[HSE] HgUI6 in P-1: theoretical minimum direct energy gap = 2.27 eV
[r2SCAN+rVV10] CuC2O2N2H10Cl2 in P-1: net spin moment = 0.0 μB per atom
[r2SCAN+U] Pu2CaF11 in Ibam, no. 72: magnitude of the spin contribution to the plutonium magnetic moment in the presence of SOC = 2.96 Bohr magnetons, total spin moment (SOC included) = 6.68 μB per formula unit
[r²SCAN] In4IrNiY2 in Amm2, no. 38: R(450 nm) = 49 %, R(550 nm) = 51 %, R(633 nm) = 52 %, R(650 nm) = 53 %
[r²SCAN] strontium tin oxide in P4/mbm, no. 127: V/N = 13 A^3/atom [lab value: SrSnO3 (Pnma): volume = 13.07 Å³/atom (diffraction)]
[r²SCAN] Sr2CN2Br2 in C2/m, no. 12: mean Bader effective charge Q_B of Sr = 1.62 e, mean Bader effective charge Q_B of C = 1.72 e, mean Bader effective charge Q_B of N = -1.67 e, mean Bader effective charge Q_B of Br = -0.80 e
[r²SCAN] Sr5Si6 in Cmmm, no. 65: color coordinate L* = 62, a* value = 0.00, CIELAB b* (+ yellow, − blue) = -9, C* value in CIELAB color space = 9
[r2SCAN+rVV10] NpBi3K3S8 in R-3m, no. 166: net spin moment = 0.0 μB per atom
[r²SCAN] SnPbY in Cmcm, no. 63: color coordinate L* = 81, a* value = 3, CIELAB b* (+ yellow, − blue) = 3, C* value in CIELAB color space = 4
[r²SCAN] ordered Pt3In0.75Al0.25 in P4/mmm, no. 123: absorption cross section per unit volume of a small sphere in water from 400 to 700 nm = 12 μm²/μm³, absorption cross section per unit volume of a small sphere in water from 700 to 1350 nm = 4.1 μm²/μm³
[r²SCAN] AlOsMoLi in F-43m, no. 216: V/N = 14 A^3/atom
[HSE] CsAgVBr6 in C2: max abs(m) in V atomic spheres = 1.82 Bohr magnetons, max abs(m) in Ag atomic spheres = 0.32 Bohr magnetons, max abs(m) in Br atomic spheres = 0.14 Bohr magnetons